Computed values

| compound | symmetry | case | measured | method | atomic volume [Å³ per atom] |
|---|---|---|---|---|---|
| Sm3Fe3B2C3 | P63/mmc | - | - | DFT-PBE | 14.3 |
| Al6P5As | P-4m2 | at 1 GPa | - | PBE+D3(BJ) | 20.6 |
| Cd6SeTe5 | P2/m | - | - | DFT-PBEsol | 26.3 |
| Cu1 Ga1 S2 | P3m1, No. 156 | - | Cu1 Ga1 S2 (I-42d): volume = 18.72 Å³/atom (diffraction) | DFT-PBEsol | 18.5 |
| Au1 Rh1 Sn2 Zr2 | R3m, No. 160 | - | - | DFT-PBEsol | 21.3 |
| Pt1 Ru1 | P-6m2, No. 187 | - | - | DFT-r2SCAN | 14.5 |
| LiOH | P4/nmm | -2% biaxial strain in the (001) plane | unstrained LiOH (P4/nmm): volume = 9.08 Å³/atom (diffraction) | rev-vdW-DF2 | 8.6 |
| B2 AlNi | Pm-3m, No. 221 | (111) biaxial strain, ε = +1.5% | unstrained AlNi (Pm-3m): volume = 11.96 Å³/atom (diffraction) | DFT-PBE | 12.4 |
| Co6 Mo1 Ta1 | P-6m2, No. 187 | (0001) biaxial strain, ε = -2.25% | - | EAM (force field) | 11.8 |
| Ag1 Cl8 Cu1 In2 | P-4, No. 81 | - | - | DFT-PBEsol | 28.0 |
| ordered SnS1.5Se0.5 | Imm2, No. 44 | (001) biaxial strain, ε = +1.5% | - | PBE+D3(BJ) | 24.7 |
| Hf1 Se4 Sn1 | Cmmm, No. 65 | - | - | DFT-PBEsol | 26.3 |
| HfZr2RuN2 | Amm2 | - | - | DFT-PBEsol | 14.3 |
| ordered Cd0.5Zn0.5In2O4 | F-43m, No. 216 | at 20 gigapascals | - | CHGNet 0.3.0 (machine-learned potential) | 12.4 |
| C1 Mo2 N2 Nb1 | Pm, No. 6 | - | - | MACE-MPA-0 (machine-learned potential) | 11.1 |
| Cd3Zn5O8 | Amm2 | - | - | MACE-MPA-0 (machine-learned potential) | 13.9 |
| Cd1 Hg1 Mg1 Se3 | P3m1, No. 156 | (11-20) biaxial strain, ε = +0.8% | - | MACE-MPA-0 (machine-learned potential) | 29.7 |
| 33R-SiC | R3m | - | SiC (P3m1): volume = 10.34 Å³/atom (diffraction) | PET-OMat-S (machine-learned potential) | 10.5 |
| Cu2 O1 Se1 | P-4m2, No. 115 | (001) biaxial strain, ε = -1.6% | - | DFT-PBE | 15.3 |
| Al4P2AsSb | Pmm2 | - | - | SevenNet-l3i5 (machine-learned potential) | 23.6 |
| cinnabar-type CdTe | P3121 | -0.75% biaxial strain in the (0001) plane | unstrained CdTe (F-43m): volume = 34.01 Å³/atom (diffraction) | Stillinger-Weber (force field) | 32.2 |
| epsilon-InSe | - | (0001) biaxial strain, ε = -2.4% | - | PBE+D3(BJ) | 28.4 |
| vacancy-ordered double perovskite Cs2PtI6 | - | (001) biaxial strain, ε = +2.4% | unstrained Cs2PtI6 (Fm-3m): volume = 40.73 Å³/atom (diffraction) | DFT-PBEsol | 40.7 |
| Ag1 Ga1 O2 | P4/mmm, No. 123 | - | Ag1 Ga1 O2 (Pna21): volume = 13.59 Å³/atom (293 K, diffraction) | r2SCAN+D3(BJ) | 12.6 |